Simulation summary

DFT (PBEsol) predicts that Mg$_3$HgS$_4$ (Cmmm) (remark: without LO-TO splitting) has a top zone-centre optical mode of 322 cm-1.

r2SCAN meta-GGA predicts that Y$_4$Hf$_3$ZrSb$_4$ (C2/m) (remark: without LO-TO splitting) has a top zone-centre optical mode of 210 cm-1.

DFT (PBEsol) predicts that KTlPb2Cl6 (R3) (+3% biaxial strain in the (10-10) plane) has a lowest optical-branch frequency at the BZ center (negative for an imaginary mode) of 38.20 cm-1, an orientationally averaged electronic relative permittivity ε$_r$,∞ of 3.860 and a directionally averaged long-wavelength refractive index of 1.965.

PET-OMAD-S (machine-learned potential) gives Lu$_3$SeS$_2$ (P$\bar{3}$m1) a B$_0$ of 84 GPa.

HSE06 hybrid DFT predicts that SnSe$_2$O$_6$ (P2$_1$/c) ((100) in-plane biaxial strain of +1.2%) has a lattice parameter a of 4.860 Å, a b lattice parameter of 8.682 Å, a unit-cell parameter c of 7.277 Å, a density of 4.405 g/cm^3, a ⟨d$_{NN}$⟩ of 1.733 Å and a minimum first-shell coordination distance d$_{min}$ of O of 1.687 Å. As measured, SnSe2O6 (P21/c) has a = 4.784, b = 8.529, c = 6.943 Å (single crystal, single-crystal X-ray diffraction, on the paper's own axes). As measured, unstrained SnSe2O6 (β, monoclinic, P21/c) has a density of 4.68 g/cm³ (single crystal, calculated from X-ray cell).

HSE06 hybrid DFT gives VNiSi (Imma) a volume per atom of 12 Å³/atom.

HSE12s+SOC gives CuP (Cmcm) (on the lattice of RuP) a calculated E$_{gap}$ of 0.0 eV.

HSE06+D3(BJ) gives C$_4$O$_6$ (P2$_1$/c) (at a pressure of 8 GPa) a lowest optical-branch frequency at the BZ center (negative for an imaginary mode) of 37.26 cm-1.